Computed values

compound, space group, system, functional, result, measured
Ca-Hf-Ti-Pt compound CaHfTiPt2, I-4m2, -, PET-OMAD-S (machine-learned potential), C44 23.80 GPa; Poisson's ratio (Voigt–Reuss–Hill average) 0.389; aggregate compressional wave velocity VP 3.851 km s⁻¹; shear sound speed (polycrystalline) 1.640 km s⁻¹; Debye temperature derived from elastic moduli 200.0 K, -
Nb2MoRu4Cu, P4/mmm, -, PBEsol, C33 306.7 GPa; C44 124.5 GPa; Poisson's ratio (Voigt–Reuss–Hill average) 0.382; aggregate compressional wave velocity VP 5.726 km s⁻¹; shear sound speed (polycrystalline) 2.503 km s⁻¹; Debye temperature derived from elastic moduli 345.5 K, -
V-Ni compound V5Ni, P2/m, under biaxial strain of +1.5% in the (001) plane, HISS, calculated band-gap energy 0.00 eV, -
ZnHg2SeTe2, P3m1, -, LDA, bulk modulus K 52 GPa, -
wurtzite zinc monoxide, P63mc, under uniaxial strain of -1% in the [11-20] direction, r2SCAN, strain energy 0.443 meV atom⁻¹; stress along the uniaxial loading direction (positive for tension) -1.202 GPa, -
La-Y-Ag compound LaYAg2, P4/mmm, -, HISS+SOC, calculated band-gap energy 0.00 eV, -
HfMoCu, P4/nmm, -, PBEsol, mean atomic volume 15.8 Å3/atom, -
SrCa2SSe2, Immm, -, vdW-DF3-opt1, bulk modulus K 54 GPa, -
Ir-Ga compound IrGa2, Fm-3m, -, AM05+SOC, heat of formation -0.35 eV atom⁻¹, -
LiTiRuSb (lithium titanium ruthenium antimonide), F-43m, -, PBEsol, total (electronic + ionic) dielectric constant 37.0, -
B20 MnSi, P213, -, r2SCAN, mean atomic volume 11.8 Å3/atom, volume = 11.82 Å³/atom (diffraction)
ZrAgAl, I4mm, -, HSE06, electronic density of states near the Fermi level (within about 0.2 eV) 0.335 states/eV per atom; average Fermi velocity 5.878 10⁵ m/s, -
BeHF, I212121, -3% biaxial strain in the (100) plane, r2SCAN+D3(BJ), lowest optical phonon frequency at Γ (imaginary shown as negative) 144.2 1/cm; one-third of the trace of the high-frequency dielectric tensor 2.174; direction-averaged n(0) 1.475, -
Ba2SrH3O3Br3, R3, under uniaxial strain of -1% in the [11-20] direction, DD-r2SCANH, calculated minimum direct band gap 7.152 eV, -
PB3O6, C2, -, r2SCAN, heat of formation -2.30 eV atom⁻¹, -
VCo3, Pm-3m, -, r2SCAN, lowest optical phonon frequency at Γ (imaginary shown as negative) 214.9 1/cm, -